When In3GaSb4 (Pmm2) is calculated with PBEsol, the volume is 33.1 Å³/atom.

We ran r²SCAN on Ba2AgO2I (R-3m) and found that its volume is 28.8 Å³/atom.

When BaCrNiAs2 (I-4m2) (biaxial ε_∥ = +2.4%, (100) plane) is calculated with r²SCAN (remark: doubtful), the volume is 21.8 Å³/atom.

When K4Pt2Se3S (C2) is calculated with r²SCAN, the volume is 26.4 Å³/atom.

We ran PBEsol on Ag4BC (P4/mmm) and found that its volume is 14.1 Å³/atom.

When Ca2AuN (R-3m) is calculated with MACE-MPA-0 (machine-learned potential), the volume is 20.7 Å³/atom. When Ca2AuN (Cmcm) is measured, the volume is 19.89 Å³/atom (diffraction).

We ran r2SCAN+rVV10 on Mg2YPd2 (I4/mmm) and found that its volume is 19.9 Å³/atom.

We ran r2SCAN+D3(BJ) on TlIn3H4O4 (P1) and found that its volume is 15.2 Å³/atom.

When titanium arsenide (P6_3/mmc) (pressure: 5 GPa) is calculated with HSE06, the volume is 16.3 Å³/atom.

We ran LDA on Na3HF2 (Immm) (+1.6% uniaxial deformation along [001]) and found that its volume is 12.0 Å³/atom.

We ran PET-MAD-S 1.6 (machine-learned potential) on CaMgZnAl (F-43m) (pressure: 3 GPa) and found that its volume is 19.9 Å³/atom.

We ran optB88-vdW on Ga2AlPSb2 (P3m1) and found that its volume is 26.9 Å³/atom.